formula & space group & system & theory & result & observed \\
\hline
hexavanadium tridecaoxide & Cm, monoclinic & - & r2SCAN & atomic volume 12.4 Å³ per atom & V6O13 (Pc): volume 11.52 Å³/atom (95 K, diffraction) \\
GeSiTe3 & F-43m, cubic & - & PBE & atomic volume 56.3 Å³ per atom & - \\
CrVP2S6 & C2 & element: Cr & PBEsol+U+V (U and V by linear response) & maximum local magnetic moment (PBEsol+U+V) 3.49 μB & - \\
Be3BN3 & P63/mmc & - & PBE & formation enthalpy -0.92 eV atom⁻¹ & - \\